Computed values

| Crystal | Symmetry | Method | Volume [Å³/atom] | experiment |
|---|---|---|---|---|
| orthorhombic K2ZnO2 | Ibam | DFT-r2SCAN | 16.7 | - |
| hexagonal YPd2Al | P63/mmc | DFT-r2SCAN | 18.8 | - |
| trigonal BaCoTeO6 | P312 | r2SCAN+U | 14.4 | - |
| RbSrBr3 | Cmcm | r2SCAN+rVV10 | 36.0 | - |
| monoclinic Na3Mg2SbS6 | C2/m | r2SCAN+rVV10 | 19.8 | - |
| orthorhombic Ti3GeO8 | C222 | r2SCANh | 11.1 | - |
| monoclinic Ca2Ta2O7 | P21 | DFT-r2SCAN | 12.8 | Ca2Ta2O7 (Fd-3m): volume 12.67 Å³/atom (diffraction) |
| MnP-type IrSi | Pnma | DFT-PBEsol | 14.0 | volume 13.99 Å³/atom (diffraction) |
| orthorhombic Hf2VC3 | Immm | DFT-r2SCAN | 11.3 | - |
| Ag2CuPSe4 | I-4 | DFT-r2SCAN | 23.3 | - |
| tetragonal FeWO4Cl | P4/nmm | r2SCAN+U+rVV10 | 16.4 | - |
| orthorhombic MgNi2Si2 | Cmcm | DFT-r2SCAN | 13.9 | - |
| zinc-blende BeS | - | r2SCAN+rVV10 | 14.4 | - |
| orthorhombic Sr2CaF6 | Immm | DFT-r2SCAN | 15.2 | - |
| tetragonal PtSe | P42/mmc | DFT-r2SCAN | 21.6 | - |
| Te-I | - | r2SCAN+rVV10 | 34.2 | volume 34.00 Å³/atom (diffraction) |